Computed values

zincblende BP was studied in PET-OMat-S (machine-learned potential), where its average volume per atom equals 11.7 Å^3/atom. As measured, it has a volume of 11.68 Å³/atom (diffraction). Within HSE06, NiWO4 (space group P-1) (remark: not the ground state) is found to have an average volume per atom of 10.7 Å^3/atom. In the lab, NiWO4 (P2/c) shows a volume of 10.65 Å³/atom (diffraction). tetragonal Nb2 S1 (space group P4/nmm) (+3% uniaxial strain along [110]) was studied in rev-vdW-DF2, where its average volume per atom equals 17.3 Å^3/atom. monoclinic Ca5 Sr1 Te6 (space group C2/m) was studied in PBEsol, where its average volume per atom equals 32.0 Å^3/atom. Within HSE06, BaNi2Si2N (space group I4/mmm) is found to have an average volume per atom of 15.4 Å^3/atom. GaAuBi2 (space group R3m) (at 1.5 GPa) was studied in r²SCAN-L, where its average volume per atom equals 31.7 Å^3/atom. Within PBEsol, monoclinic La4 N2 Se3 (space group C2/c) is found to have an average volume per atom of 24.5 Å^3/atom. Within SevenNet-l3i5 (machine-learned potential), orthorhombic La3 O7 Ta1 (space group C222_1) is found to have an average volume per atom of 15.5 Å^3/atom.